Simulation summary

With M11, we obtain for B7P2As3Sb2 [R3m] a calculated widest gap near the Fermi level of 4.708 eV and a calculated gap between filled and empty levels of 4.708 eV. Calculations on a neutral O vacancy (site 1 of 4) in Co2P2O7 [P21/c] (44-atom cell) with DFT-PBEsol (remark: not the ground state; doubtful) yield a calculated widest gap near the Fermi level of 0.293 eV. Calculations on ordered Sc0.5In0.25Ga0.25N [R3m] with DFT-PBEsol yield a calculated widest gap near the Fermi level of 0.952 eV and a calculated gap between filled and empty levels of 0.952 eV. With DFT-r2SCAN, we obtain for a Sr dopant on a Ba site (Sr_Ba) (10-fold site) in Ba2V3O9 [P21] (1 in every 4 substituted) a calculated widest gap near the Fermi level of 1.387 eV and a calculated gap between filled and empty levels of 0.801 eV. Calculations on SrMoF6 [P312] with r2SCAN+D3(BJ)-ATM yield a calculated widest gap near the Fermi level of 4.120 eV and a calculated gap between filled and empty levels of 0.582 eV. With N12-SX, we obtain for Y substituting for Sc in a sheet of ScI3 (1 in 8) a calculated widest gap near the Fermi level of 3.318 eV and a calculated gap between filled and empty levels of 3.318 eV. Calculations on a neutral P-site vacancy (VP) in ordered In0.25Ga0.75P0.25As0.75 [Pmm2] (32-site supercell) with DFT-HSE06 yield a calculated widest gap near the Fermi level of 0.682 eV, a calculated gap between filled and empty levels of 0.000 eV, a net spin moment of the cell of 1 μB and a largest spin moment on one atom of 0.112 μB. With r2SCAN+D4, we obtain for KBrF4 [I4/mcm] a calculated widest gap near the Fermi level of 3.793 eV and a calculated gap between filled and empty levels of 3.793 eV. With DFT (LDA), we obtain for a Sb dopant on a Te site (SbTe) (next to 3 Ga) in a sheet of In2Ga4Te3S3 (1 in every 9 substituted) a calculated widest gap near the Fermi level of 0.966 eV and a calculated gap between filled and empty levels of 0.000 eV. Calculations on an In dopant on a Sc site (InSc) in RbScGeBr6 [P312] (1 in every 6 substituted) with DFT-HSE06 yield a calculated widest gap near the Fermi level of 3.340 eV and a calculated gap between filled and empty levels of 3.340 eV. With HSE12s, we obtain for CsSc3Cu2Te6 [C2/m] a calculated widest gap near the Fermi level of 0.954 eV and a calculated gap between filled and empty levels of 0.954 eV. With DFT-r2SCAN, we obtain for S substituting for O in Ni2SiO4 [Fd-3m] (1 in 16) a calculated widest gap near the Fermi level of 1.296 eV and a calculated gap between filled and empty levels of 1.296 eV. Calculations on a neutral P vacancy (site 2 of 2) in Cd2P2O7 [P-1] (44-atom cell) with DFT-HSE06 yield a calculated widest gap near the Fermi level of 3.446 eV, a calculated gap between filled and empty levels of 3.446 eV, a net spin moment of the cell of 3 μB and a largest spin moment on one atom of 0.887 μB. With DFT-HSE06, we obtain for a neutral Al-site vacancy (VAl) (next to 4 N) in Al3N2P [I-4m2] (54-site supercell) a calculated widest gap near the Fermi level of 0.896 eV and a calculated gap between filled and empty levels of 0.000 eV. Calculations on a Zr dopant on a Ti site (ZrTi) in layered perovskite Sr2TiO4 (1 in every 5 substituted) with B3LYP yield a calculated widest gap near the Fermi level of 3.942 eV and a calculated gap between filled and empty levels of 3.942 eV. In the lab, undoped Sr2TiO4 (I4/mmm) shows a band gap of 3.25 eV (powder, photoelectrochemical photocurrent spectrum). Calculations on AgGaBr2I2 [P1] with r2SCAN+rVV10 yield a calculated widest gap near the Fermi level of 2.872 eV and a calculated gap between filled and empty levels of 2.872 eV. With PBE0-1/3, we obtain for Cd18SnSe17 [R3m] (remark: doubtful) a calculated widest gap near the Fermi level of 1.327 eV. Calculations on a neutral Ga-site vacancy (VGa) (site 1 of 2) in In3Ga2Al2As7 [P1] (28-site supercell) with DFT-HSE06 yield a calculated widest gap near the Fermi level of 0.999 eV and a calculated gap between filled and empty levels of 0.000 eV. With DFT-PBEsol, we obtain for a Fe dopant on a Mg site (FeMg) in MgAuF5 [P-1] (1 in every 4 substituted) (remark: doubtful: two programs disagree under PBEsol) a calculated widest gap near the Fermi level of 0.709 eV. Calculations on I substituting for Br (site 1 of 4) in MoBr3 [Pmmn] (1 in 24) with HISS yield a calculated widest gap near the Fermi level of 3.637 eV, a calculated gap between filled and empty levels of 3.637 eV, a net spin moment of the cell of 0.000 μB and a largest spin moment on one atom of 2.292 μB. With DFT-HSE06, we obtain for neutral Cu at an interstitial site (Cu_i) in MgZrSi2O7 [C2] (33-site supercell) a calculated widest gap near the Fermi level of 3.205 eV, a calculated gap between filled and empty levels of 1.237 eV, a net spin moment of the cell of 1 μB and a largest spin moment on one atom of 0.675 μB. With r2SCAN+rVV10+SOC, we obtain for a neutral Si antisite on the Hg site (SiHg) in Tl2HgSiSe4 [I-42m] (32-site supercell) a calculated widest gap near the Fermi level of 0.478 eV and a calculated gap between filled and empty levels of 0.478 eV. Calculations on a Pb dopant on a Mg site (PbMg) in double perovskite Ba2MgUO6 (1 in every 4 substituted) with DSH (remark: doubtful) yield a calculated widest gap near the Fermi level of 3.283 eV. Calculations on a neutral Cd-site vacancy (VCd) (site 2 of 3) in Cd3HgZn3S7 [R3m] (42-site supercell) with DFT-HSE06 (remark: doubtful: the moment doesn't fit the electron count, so bands are partly filled on this k-mesh) yield a calculated widest gap near the Fermi level of 1.518 eV, a calculated gap between filled and empty levels of 0.000 eV, a net spin moment of the cell of 1 μB and a largest spin moment on one atom of 0.387 μB. With DD-RSH-CAM, we obtain for Sb2Se2Te [R-3m] a calculated widest gap near the Fermi level of 0.608 eV and a calculated gap between filled and empty levels of 0.608 eV. With DFT-PBEsol, we obtain for a neutral Al-site vacancy (VAl) (site 1 of 3) in ordered In0.25Ga0.375Al0.375P [Pm] (32-site supercell) a calculated widest gap near the Fermi level of 0.966 eV and a calculated gap between filled and empty levels of 0.000 eV. With HSE06+D3(BJ), we obtain for Se [P212121] a calculated widest gap near the Fermi level of 2.283 eV and a calculated gap between filled and empty levels of 2.283 eV. Experimentally, Se (grey selenium) has a band gap of 1.8 eV (300 K). Calculations on a Se dopant on an O site (SeO) in scheelite-type CaMoO4 [I41/a] (1 in every 16 substituted) with evGW@r2SCAN yield a calculated widest gap near the Fermi level of 4.798 eV and a calculated gap between filled and empty levels of 4.798 eV. Experiment gives undoped CaMoO4 (tetragonal scheelite, I41/a) a band gap of 4.5 eV (single crystal, optical absorption). With DFT-HSE06, we obtain for a Se dopant on a Te site (SeTe) (6-fold site) in Sn2Sb2STe4 [P-3m1] (1 in every 16 substituted) a calculated widest gap near the Fermi level of 0.369 eV and a calculated gap between filled and empty levels of 0.369 eV. With HISS, we obtain for NaMnBi [P4/nmm] a calculated widest gap near the Fermi level of 1.353 eV, a calculated gap between filled and empty levels of 1.353 eV and a largest spin moment on one atom of 4.532 μB. When NaMnBi (P4/nmm) is measured, the ordered moment is 4.5 μB (for Mn, give or take 0.1, at 16 K, by neutron diffraction). Calculations on ordered PbS0.5Se0.5 [Pmmm] with DFT (LDA) yield a calculated widest gap near the Fermi level of 0.218 eV and a calculated gap between filled and empty levels of 0.218 eV. Measurements on PbS0.5Se0.5 (alloy, Fm-3m) find a band gap of 0.33 eV (300 K). With rev-vdW-DF2, we obtain for BaZrGeO5 [C2/c] a calculated widest gap near the Fermi level of 3.636 eV and a calculated gap between filled and empty levels of 3.636 eV.